DFT results

With r²SCAN, we obtain for tetragonal BaCaMg (space group I4mm) a cell volume per atom of 42 A^3/atom. Calculations on rhombohedral LiSn2Te3 (space group R-3m) (spin polarisation off) with r²SCAN yield an enthalpy of formation of -0.5 eV per atom. Calculations on orthorhombic TiAsSe (space group Immm) with r²SCAN yield a magnetic moment per atom of 0.0 μ_B/atom. With r²SCAN, we obtain for cubic La3Au3Sb4 (space group I-43d) a cell volume per atom of 27 A^3/atom. With GGA-PBE, we obtain for tetragonal Li4Ni5Al11 (space group I4/m) a calculated band gap of 0.0 eV. Calculations on tetragonal Zr3Ir (space group I-42m) with r²SCAN yield a K_0 of 126 GPa. With r²SCAN+rVV10, we obtain for Ba2AgIO6 (space group Fm-3m) a magnetic moment per atom of 0.0 μ_B/atom. With r²SCAN, we obtain for a (111) slab of cubic ScNi (space group Pm-3m) (spin polarisation off) a specific surface energy of 1.7 J/m2. Calculations on orthorhombic HgNiMnO4 (space group Imma) with GGA-PBE yield an enthalpy of formation of -1.0 eV per atom. With r²SCAN, we obtain for triclinic BaZnRuO5 (space group P-1) a ρ_calc of 6.10 g/cm³, an energy of cohesion of 4.69 eV per atom and an electronic DOS g(E_F) of 0.20 per eV per atom. Calculations on monoclinic MgCoFe4O8 (space group C2/m) with r²SCAN+U yield a maximum magnetic moment on an individual atom of 3.95 μB, a magnetic polarization J of 0.24 T and an energy of the lowest non-ferromagnetic order relative to the ferromagnetic state of -210 meV per magnetic atom. Calculations on orthorhombic Pd2Au7P (space group Amm2) (spin polarisation off) with r²SCAN yield an enthalpy of formation of -0.1 eV per atom. Calculations on monoclinic Cs4Pb2Sn3 (space group P21) with r²SCAN yield a calculated band gap of 0.9 eV. With r²SCAN+rVV10, we obtain for triclinic Rb4Pb2Ti3O7 (space group P-1) a calculated band gap of 0.7 eV. With a learned potential, on a structure that the potential relaxed and DFT didn't, we obtain for BaMgH2Te (space group Pnma) a mean atomic volume of the structure optimised with a machine-learned potential and not with DFT of 22.34 A^3/atom, a formation energy from a machine-learning potential on its own relaxed structure without DFT relaxation of -0.857 eV per atom and a ML-potential decomposition energy (negative if stable, structure relaxed by the potential and not by DFT) of 137 meV/atom. With r²SCAN+rVV10 fit to orders, we obtain for hexagonal MnS (space group P63/mmc) a magnon bandwidth from energy mapping of 92 meV, a θ_CW (fit to energies of magnetic configurations) of -1260 K and a spin-wave velocity v_sw from exchange constants fitted to different magnetic orders of 41.5 km s⁻¹. When MnS (Fm-3m) is measured, the Curie-Weiss temperature is -465 K. With GGA-PBE, we obtain for rhombohedral K4MgSb2 (space group R-3m) a ρ_calc of 2.17 g/cm³ and an energy of cohesion of 1.90 eV per atom. Calculations on SrCaF4 (space group Pmc21) with r²SCAN yield a magnetic moment per atom of 0.0 μ_B/atom. Calculations on orthorhombic Li3Ni2Fe3O8 (space group Immm) with r²SCAN+U yield an enthalpy of formation of -1.7 eV per atom. With HSE, we obtain for monoclinic BeGeF4 (space group P21/m) a calculated smallest direct gap of 6.86 eV. Calculations on tetragonal Rb2FeO2 (space group I4/mmm) with r²SCAN yield a ρ_calc of 3.79 g/cm³, an energy relative to competing phases of 180 meV/atom, an energy of cohesion of 3.65 eV per atom and an electronic DOS g(E_F) of 0.27 per eV per atom. Calculations on GaTi2TaO8 (space group Pmmm) with r²SCAN yield an enthalpy of formation of -3.0 eV per atom. With GGA-PBE, we obtain for CsAg3S2 (space group C2/m) a magnetic moment per atom of 0.0 μ_B/atom. Calculations on monoclinic Na2(OH)2·3H2O (space group P2) with r²SCAN+rVV10 yield a calculated band gap of 4.7 eV. With r²SCAN, we obtain for orthorhombic TaNiIr2 (space group Pmma) an enthalpy of formation of -0.6 eV per atom. Calculations on monoclinic YTiTaO6 (space group Cm) with r²SCAN yield a magnetic moment per atom of 0.0 μ_B/atom. With GGA-PBE, we obtain for Cr3Co3SiAs2 (space group P-62m) an enthalpy of formation of -0.3 eV per atom. With r²SCAN+rVV10, we obtain for monoclinic Ca2Mn3O8 (space group C2/m) a cell volume per atom of 11 A^3/atom. Measurements on it find a volume of 11.53 Å³/atom (diffraction). With GGA-PBE, we obtain for rhombohedral V2MoB6 (space group R-3m) a cell volume per atom of 8 A^3/atom. With r²SCAN+U, we obtain for beta-Fe2O(PO4) a ρ_calc of 4.09 g/cm³ and an electronic DOS g(E_F) of 0.10 per eV per atom. Experimentally, Fe2O(PO4) (Pnma) has a density of 4.18 g/cm³ (single crystal, direct density measurement). With r²SCAN+rVV10, we obtain for monoclinic Y3ThPSe5 (space group P21/m) an enthalpy of formation of -2.1 eV per atom. With r²SCAN+U, we obtain for monoclinic Na2FeInO4 (space group P2/m) a maximum magnetic moment on an individual atom of 4.04 μB, a magnetic polarization J of 0.00 T and an energy of the lowest non-ferromagnetic order relative to the ferromagnetic state of -5 meV per magnetic atom.